DFT results

| formula | space group | case | functional | remark | result | experiment |
|---|---|---|---|---|---|---|
| monoclinic Hf2Sn2S3Se5 | Pm, #6 | neutral vacant Se site (site 4 of 5), 24-atom cell, from the pure elements | r²SCAN+D3(BJ) | - | formation energy 2.12 eV | - |
| Ag | Fm-3m | - | EAM (force field) | - | volume per atom 17.1 A^3/atom | volume = 17.05 Å³/atom (293 K, diffraction) |
| monoclinic Cs4BiNbBr4Cl8 | C2/m, #12 | - | PBE | - | hole effective mass (harmonic mean over directions) 2.600 m_0; energy of mixing ΔE_mix (reference states: Cs4BiNbBr12 and Cs4BiNbCl12, both in space group R-3m) 0.874 meV per atom | - |
| trigonal PtS2 (platinum disulfide) | P-3m1, #164 | 2D sheet, 2 layers | PBE+D3(BJ) | - | average distance from each atom to its closest neighbor 2.391 Å; thickness d from the bottommost to the topmost atom 7.242 Å; average spacing between adjacent layers 4.780 Å | - |
| InGaSe2 | Cm | sheet, 1 layer | PBE+D3 | doubtful | ionization potential 5.98 eV | - |
| trigonal InGaAlP3 | P3m1, #156 | neutral vacant Ga site (site 1 of 2), 36-atom cell, from the pure elements | PET-OMat-S (machine-learned potential) | - | formation energy 4.21 eV | - |
| In2GaAs3 | - | (11-20)-oriented film, about 11 Å thick ({110} on the underlying cubic axes), with Sb for the outermost As | r²SCAN+D4 | - | conduction band minimum below the vacuum level 4.03 eV | - |
| wurtzite zinc telluride | - | (11-20) facet, 8.7 Å film | PBE | - | average distance from each atom to its closest neighbor 2.614 Å; slab thickness between the outermost nuclei 6.897 Å; minimum distance between any two atoms 2.592 Å | - |
| cubic ordered Cd0.25Zn0.75S | P-43m, #215 | - | PBE0@PBE | - | theoretical widest band gap in the vicinity of the Fermi level 3.458 eV; theoretical E_LUMO − E_HOMO 3.458 eV | Cd0.25Zn0.75S (alloy, P63mc): band gap = 3.2 eV (film, optical absorption) |
| tetragonal CdTeMoO6 | P-42_1m, #113 | 2D sheet, 1 layer | HSE06@PBE | - | conduction band minimum below the vacuum level 4.32 eV | - |
| rhombohedral MgSnAs2 | R3m, #160 | (11-20) facet, 6.4 Å film | revPBE | - | conduction band minimum below the vacuum level 4.81 eV | - |
| orthorhombic ordered Ta0.5Nb0.5P | Imm2, #44 | (010) facet, 8.4 Å film | PBE | - | average distance from each atom to its closest neighbor 2.474 Å; slab thickness between the outermost nuclei 6.726 Å; minimum distance between any two atoms 2.384 Å | - |
| Ga (gallium) | - | (0001)-oriented film, about 12 Å thick, with In for the outermost Ga | vdW-DF2 | - | vacuum work function 4.18 eV | - |
| tetragonal CdCr2S4 (cadmium chromium sulfide) | I4_1/amd, #141 | Al substituting for Cd, 1 in 4 | LDA | doubtful: the moment doesn't fit the electron count, so bands are partly filled on this k-mesh | net magnetic moment of the simulation cell (spin only) 24.28 Bohr magnetons; largest atomic spin magnetic moment 3.271 Bohr magnetons | - |
| rhombohedral Hf2Ti2CN3 | R-3m, #166 | neutral Ti antisite on the Hf site, 32-atom cell | optB88-vdW | - | DOS within ~0.4 eV of EF 0.322 states/eV per atom | - |
| monoclinic ordered Ga0.75Al0.25As | Cm, #8 | (010) facet, 10.2 Å film | PW91 | - | theoretical direct gap Eg,dir 0.946 eV | Ga0.75Al0.25As (alloy, F-43m): band gap = 1.81 eV (film, 300 K, direct, reflectivity) |
| hexagonal HfTaN2 | P-6m2, #187 | Se substituting for N, 1 in 18 | PBEsol | - | DOS within ~0.4 eV of EF 0.332 states/eV per atom | - |
| SrCaBa2Zr4O12 | I4/mmm | - | MACE-MPA-0 (machine-learned potential) | - | ΔHf -3.33 eV per atom | - |
| InHF2 | P4/mmm | - | HSE06@PBE | - | theoretical widest band gap in the vicinity of the Fermi level 2.272 eV; theoretical E_LUMO − E_HOMO 2.272 eV | - |
| PtHg4 | Im-3m | Pd substituting for Pt, 1 in 5 | PBE | - | DOS within ~0.4 eV of EF 0.106 states/eV per atom | - |
| rhombohedral tungsten disulfide | - | 2D sheet, 1 layer | LDA | - | conduction band minimum below the vacuum level 3.95 eV | - |
| trigonal Cu2HfP2 | P-3m1, #164 | (0001) facet, 12.1 Å film | LDA | doubtful: it includes the strain energy of another functional's geometry | E_surf 0.84 J/m2 | - |
| cubic Li3GdAg4 | Im-3m, #229 | - | LAK | doubtful: the cell and its end members may not have kept one structure | energy of mixing ΔE_mix (reference states: GdAg and LiAg, both in space group Pm-3m) 113.9 meV per atom | - |
| monoclinic ordered MoSe0.75S1.25 | Cm, #8 | Sc substituting for Mo (site 2 of 4), 12.5% Sc | LDA | doubtful | net magnetic moment of the simulation cell (spin only) 0.020 Bohr magnetons; largest atomic spin magnetic moment 0.005 Bohr magnetons | - |
| tetragonal FeCoNi | I4mm, #107 | (100) facet, 4.9 Å film | WC | doubtful: it includes the strain energy of another functional's geometry | E_surf 3.12 J/m2 | - |
| SnHfO3 | - | 2D sheet | r2SCAN | - | ionization potential 5.82 eV | - |
| monoclinic In2Ga3AlAs6 | Pm, #6 | Ge substituting for Ga (site 1 of 3), 1 in 6 | LDA | doubtful: it includes the strain energy of another functional's geometry | substitutional energy 1.13 eV | - |
| CsCl-type SiCo | Pm-3m, #221 | (110) facet, 13.8 Å film | PBE | - | net spin moment 0.25 μB per atom | - |
| tetragonal BaZrO3 (barium zirconate) | I4/mcm, #140 | - | PBE0 | - | theoretical widest band gap in the vicinity of the Fermi level 5.463 eV; theoretical E_LUMO − E_HOMO 5.463 eV | BaZrO3 (cubic perovskite, Pm-3m): band gap = 5.3 eV |
| orthorhombic TaW2Mo | Cmm2, #35 | (010) facet, 9.0 Å film | LDA | - | vacuum work function 4.98 eV | - |
| orthorhombic In2AlAs2Sb | Imm2, #44 | (010) facet, 4.3 Å film | r2SCAN | - | average distance from each atom to its closest neighbor 2.556 Å; slab thickness between the outermost nuclei 4.439 Å; minimum distance between any two atoms 2.488 Å | - |
| monoclinic ordered WS1.5Se0.5 | Pm, #6 | 2D sheet, 1 layer | LDA | - | theoretical VBM–CBM gap 1.75 eV | - |